At the r2SCAN+D3(BJ) level, Zr2PS2 (No. 12) shows a near-Fermi-level density of states (DOS, window half-width ≈ 0.4 eV) of 0.324 states/eV per atom.
According to SCAN+rVV10, Be4TeO3 (No. 215) has a near-Fermi-level density of states (DOS, window half-width ≈ 0.4 eV) of 0.112 states/eV per atom.
According to AM05, Cr2WNi9 (P-3m1) has a near-Fermi-level density of states (DOS, window half-width ≈ 0.4 eV) of 0.986 states/eV per atom, a DOS spin polarization near EF of 59.50 % and a maximum local spin moment of 2.549 μB.
According to TPSS, ordered FeSi0.25Ge0.75 (No. 229) (remark: doubtful) has a near-Fermi-level density of states (DOS, window half-width ≈ 0.4 eV) of 0.533 states/eV per atom.
At the DFT-PBEsol level, Cr3WCu4Al4 (No. 107) shows a near-Fermi-level density of states (DOS, window half-width ≈ 0.4 eV) of 0.469 states/eV per atom, a polycrystalline shear modulus in the Voigt-Reuss-Hill approximation of 87.87 GPa, a Hill-averaged Young's modulus of 225.7 GPa, a highest Γ-point phonon frequency of the simulation cell of 348.8 cm^-1, an energy of mixing ΔE_mix (reference states: CrCuAl and WCuAl, both in space group P4/nmm) of 11.25 meV atom⁻¹ and a Poisson's ratio νH in the Hill approximation of 0.284.
Experimentally, unstrained Lu2V2O7 (Fd-3m) has an ordered moment of 0.97 μB (powder, for V, 5 K, SQUID saturation moment per V). At the BLYP level, pyrochlore Lu2V2O7 (uniaxial strain ∥ [110]: +2.4%) shows a near-Fermi-level density of states (DOS, window half-width ≈ 0.4 eV) of 0.440 states/eV per atom, a DOS spin polarization near EF of 98.80 % and a maximum local spin moment of 1.011 μB.
According to DFT-r2SCAN, Co2PdPt5 (I4/mmm) has a near-Fermi-level density of states (DOS, window half-width ≈ 0.4 eV) of 0.809 states/eV per atom, a DOS spin polarization near EF of -22.33 %, a highest Γ-point phonon frequency of the simulation cell of 236.4 cm^-1 and a maximum local spin moment of 2.278 μB.
At the DFT-HSE06 level, Cu8SnSi (P4/m) (remark: doubtful) shows a near-Fermi-level density of states (DOS, window half-width ≈ 0.4 eV) of 0.191 states/eV per atom.
According to DFT-r2SCAN, MoCo (No. 123) has a near-Fermi-level density of states (DOS, window half-width ≈ 0.4 eV) of 0.690 states/eV per atom.
According to BEEF-vdW, TiMoCN (P-6) (on the lattice of ZrMoCN) has a near-Fermi-level density of states (DOS, window half-width ≈ 0.4 eV) of 0.492 states/eV per atom.
At the DFT-r2SCAN level, SiSn (I213) shows a near-Fermi-level density of states (DOS, window half-width ≈ 0.4 eV) of 0.298 states/eV per atom.
At the rev-vdW-DF2 level, BaCaAg2Sn2 (No. 5) shows a near-Fermi-level density of states (DOS, window half-width ≈ 0.4 eV) of 0.345 states/eV per atom.
At the DFT (LDA) level, V4Au3 (No. 191) shows a near-Fermi-level density of states (DOS, window half-width ≈ 0.4 eV) of 1.334 states/eV per atom.
At the r2SCAN+D3(BJ) level, Ta5WLi4 (No. 65) shows a near-Fermi-level density of states (DOS, window half-width ≈ 0.4 eV) of 0.659 states/eV per atom and an energy of mixing ΔE_mix (reference states: Ta3Li2 and W3Li2, both in space group I4/mmm) of -45.81 meV atom⁻¹.
According to optB88-vdW, La2Ni8PtSi (No. 71) has a near-Fermi-level density of states (DOS, window half-width ≈ 0.4 eV) of 0.854 states/eV per atom.
According to N12, Nb8Ni3Ru (No. 12) ((001) in-plane biaxial strain of -3%, no out-of-plane cell relaxation) has a near-Fermi-level density of states (DOS, window half-width ≈ 0.4 eV) of 0.943 states/eV per atom, an E_strain of 44.58 meV atom⁻¹ and an average of the two in-plane principal stresses (tension taken as positive) of -14.59 GPa.